DFT results

According to HSE06, tetragonal Ca2IrH5 (I4mm) (fixed Sr2IrH5 cell) has a calculated direct band gap of 1.581 eV.

At the LAK level, Cd3Ag3Al2 (P-62m) shows an electronic DOS in a window of about ±0.2 eV centered on the Fermi energy of 0.264 states/eV per atom.

At the LDA level, tetragonal ZrZnGa2 (P4/mmm) (under 1.5 GPa) shows an electronic DOS in a window of about ±0.2 eV centered on the Fermi energy of 0.223 states/eV per atom and a mean magnitude of the group velocity on the Fermi surface of 9.596 10⁵ m/s.

At the PET-OMat-S (machine-learned potential) level, Y4TiAl5 (P4/mmm) shows an elastic constant C44 of 65.09 GPa and a polycrystalline Poisson's ratio ν (Hill average) of 0.299.

At the PBEsol level, monoclinic TiCu2Al3 (Pm) shows a longitudinal sound velocity vl (polycrystalline) of 6.390 km s⁻¹, a transverse elastic wave velocity in the polycrystal of 3.548 km s⁻¹ and a θD from elastic constants of 487.4 K.

According to r2SCAN+D3(BJ), monoclinic BaSrCa2O8 (C2/m) (remark: doubtful: the cell and its end members may not have kept one structure) has an enthalpy of mixing ΔH_mix from the C2/m end members SrCaO4 and BaCaO4 of 10.21 meV atom⁻¹.

At the r2SCAN+D3(BJ)-ATM level, In2Si2O7 (Fd-3m) shows a heat of formation of -2.4 eV/atom.

At the LDA level, CsK2InCl6 (R3) (remark: doubtful) shows a harmonic mean of the directional hole effective masses of 4.828 mₑ.

According to HSE06, CuAu2InSb2 (P-4m2) has a calculated band gap of 0.0 eV.

According to PBEsol, Ti2MnTl (P4/mmm) (remark: doubtful: it relaxed to a cell whose proportions differ from the given one's by over 8%) has a volume of 16 Å³/atom.

At the AM05 level, LaIr2SiAs (I4mm) shows a volume of 18 Å³/atom.

At the HISS level, Na2BaSiTe4 (I-42m) shows a calculated band gap of 2.0 eV.

According to PBEsol, orthorhombic Ni5Sn (Cmmm) has a volume of 12 Å³/atom.

According to HSE06, Al4GaNAs4 (I-4) has a calculated direct band gap of 1.970 eV and a harmonic mean of the directional hole effective masses of 0.717 mₑ.

According to r2SCAN, orthorhombic CaCdHgF6 (Imm2) has a heat of formation of -2.8 eV/atom.

At the DD-RSH-CAM level, SnI2 (P3m1) (+2.25% shear strain between [0001] and [1-100]) shows a calculated direct band gap of 2.621 eV. Experimentally, SnI2 (layered 2H-PbI2 type (1T) monolayer, P-3m1) has a band gap of 2.9 eV (monolayer, film, scanning tunnelling spectroscopy).

According to r2SCAN, monoclinic Cs3KAu2P2 (Pm) has a softest optical mode frequency at q = 0 (negative if unstable) of 30.44 cm⁻¹.

According to PBEsol, MgGa2Te3Se (P1) has a GH of 16.10 GPa, an E_Hill of 40.98 GPa, a highest phonon frequency at q = 0 for the cell used in the calculation of 269.2 cm⁻¹, an enthalpy of mixing ΔH_mix from the I-4 end members MgGa2Te4 and MgGa2Se4 of 7.136 meV atom⁻¹, a polycrystalline Poisson's ratio ν (Hill average) of 0.273 and a longitudinal sound velocity vl (polycrystalline) of 3.217 km s⁻¹.

According to PBEsol+U, orthorhombic MgVO3 (Cmcm) (remark: doubtful) has a CBM effective mass of 2.23 mₑ.

At the MS1 level, Zr2TiAg (P4/mmm) shows a volume of 20 Å³/atom.

At the HSEsol+SOC level, rhombohedral Na2PbHgCl6 (R3) (uniaxial strain ε = -1.5% along [1-100]) shows a calculated band gap of 3.1 eV.

According to LDA, cubic ordered Si0.375Ge0.625 (P-43m) has a heat of formation of 0.0 eV/atom.

At the WC level, trigonal silver aluminium sulfide (P3m1) ((11-20) in-plane biaxial strain of -0.8%) shows an elastic strain energy of 1.319 meV atom⁻¹ and a mean in-plane stress σ∥ (positive = tensile) of -1.478 GPa.

According to SevenNet-0 (machine-learned potential), TaMoZn4 (F-43m) has an elastic constant C11 of 228.7 GPa, an elastic constant C12 of 138.8 GPa and an elastic constant C44 of -9.06 GPa.